{"formula": "HfTe₂", "sg": "#186", "xc": "rev-vdW-DF2", "cell volume per atom [Å³/atom]": 30}
{"formula": "Cu₃V", "sg": "#59", "xc": "BLYP+SOC", "DOS near EF (about ±0.2 eV) [states/eV per atom]": 0.570}
{"formula": "KMgBiBr6", "sg": "P312", "case": "at 3 GPa", "xc": "rSCAN", "remark": "doubtful", "harmonic mean of the directional hole effective masses [m_e]": 2.475}
{"formula": "CO₂", "sg": "#205", "case": "at 4 GPa", "xc": "LDA", "cell volume per atom [Å³/atom]": 11, "experimental value": "CO2 (Pa-3) at ambient pressure: volume = 14.82 Å³/atom (150 K, diffraction)"}
{"formula": "AlInTaZr", "sg": "#99", "xc": "HSE06", "remark": "doubtful", "DOS near EF (about ±0.2 eV) [states/eV per atom]": 0.382, "average band velocity magnitude at EF [10⁵ m/s]": 5.129}
{"formula": "Co₇Ni", "sg": "#187", "case": "on the lattice of Co7Pd", "xc": "r2SCAN", "DOS near EF (about ±0.2 eV) [states/eV per atom]": 0.798, "electron spin polarization in an energy window around EF [%]": -68.76, "maximum spin magnetic moment on a single atom [μB]": 1.908}
{"formula": "AlCoPtTi", "sg": "#119", "xc": "PBEsol", "E_form [eV atom⁻¹]": -0.8}
{"formula": "BaCdS2O8", "sg": "R-3", "xc": "r2SCAN", "ρ_calc [g/cc]": 4.522, "average nearest-neighbor distance ⟨dNN⟩ [Å]": 1.667, "lattice parameter a [Å]": 5.003, "unit-cell parameter c [Å]": 22.45, "⟨dNN⟩ (Cd site, 6-fold coordination) [Å]": 2.305}
{"formula": "Ti5Pb", "sg": "Cmmm", "case": "+1% biaxial strain in the (001) plane, other dimensions held", "xc": "EAM (force field)", "remark": "doubtful: it relaxed to a cell whose proportions differ from the given one's by over 8%", "E(ε) − E(0) [meV per atom]": 2.706, "avg. in-plane stress (+ = tension) [GPa]": 2.051}
{"formula": "GeMnO₃ ilmenite", "case": "-0.5% biaxial strain in the (0001) plane", "xc": "SevenNet-0 (machine-learned potential)", "cell volume per atom [Å³/atom]": 11, "experimental value": "unstrained GeMnO3 (Pbca): volume = 12.20 Å³/atom (diffraction)"}
{"formula": "AsB₄Mo₁₀P", "sg": "#97", "xc": "r2SCAN+D3(BJ)", "DOS near EF (about ±0.4 eV) [states/eV per atom]": 0.625}
{"formula": "Co₃MoPt₃Ti", "sg": "#115", "xc": "PET-OMat-S (machine-learned potential)", "bulk modulus K [GPa]": 211}
{"formula": "BiPS₄Te₂", "sg": "#1", "case": "at 2 GPa", "xc": "PBEsol", "cell volume per atom [Å³/atom]": 24}
{"formula": "LiPtVZn", "sg": "#216", "xc": "PET-OMat-S+D3(BJ) (machine-learned potential)", "bulk modulus K [GPa]": 168}
{"formula": "P₄SSc₅", "sg": "#139", "case": "at 3 GPa", "xc": "EV93", "DOS near EF (about ±0.2 eV) [states/eV per atom]": 0.197}
{"formula": "BaNiPb₂", "sg": "#63", "xc": "PBEsol", "bulk modulus K [GPa]": 53}
{"formula": "Fe6CdSi", "sg": "R-3m", "case": "spins ferromagnetic", "xc": "rVV10", "DOS near EF (about ±0.2 eV) [states/eV per atom]": 0.914, "electron spin polarization in an energy window around EF [%]": -36.19, "maximum spin magnetic moment on a single atom [μB]": 2.334}
{"formula": "β-BiFeO₃", "sg": "#62", "case": "at 2 GPa", "xc": "r2SCAN", "remark": "not the ground state", "longest center-to-vertex distance in the Fe coordination polyhedron [Å]": 2.043, "(V − V0)/V0 [%]": -1.059}
{"formula": "Co", "sg": "#166", "xc": "PBEsol", "cell volume per atom [Å³/atom]": 10, "experimental value": "Co (Fm-3m): volume = 11.13 Å³/atom (291 K, diffraction)"}
{"formula": "PPbZr₂", "sg": "#194", "xc": "BLYP", "remark": "doubtful: the average over energy may be far from the value at the Fermi level itself, and can even change the other way", "DOS near EF (about ±0.2 eV) [states/eV per atom]": 0.758}
{"formula": "IrPtAg3Al5", "sg": "P4mm", "xc": "MACE-MPA-0 (machine-learned potential)", "remark": "without LO-TO splitting", "top zone-centre optical mode [cm⁻¹]": 329}
{"formula": "AgInSn", "sg": "P4mm", "case": "at 4 GPa", "xc": "r2SCAN", "ρ_calc [g/cc]": 8.660, "average nearest-neighbor distance ⟨dNN⟩ [Å]": 3.029, "⟨dNN⟩ (Ag site, 12-fold coordination) [Å]": 3.069}
{"formula": "S₄Se₆V₅", "sg": "#156", "case": "-1.2% uniaxial strain along [1-100]", "xc": "rev-vdW-DF2", "DOS near EF (about ±0.4 eV) [states/eV per atom]": 0.659, "E(ε) − E(0) [meV per atom]": 1.218, "σ (uniaxial, tension positive) [GPa]": -1.762}
{"formula": "O₃SZn₄", "sg": "#121", "case": "+1.6% uniaxial strain along [110], other dimensions held", "xc": "optB88-vdW", "electron effective mass m* [m_e]": 0.14}